Computed values

* MoV3O8 in Cm, at 9 GPa: LDA volume 10.3 Å³ per atom
* Ga-I, -1.2% biaxial strain in the (001) plane: RPBE volume 21.3 Å³ per atom [observed: unstrained Ga (Cmce): volume = 19.47 Å³/atom (diffraction)]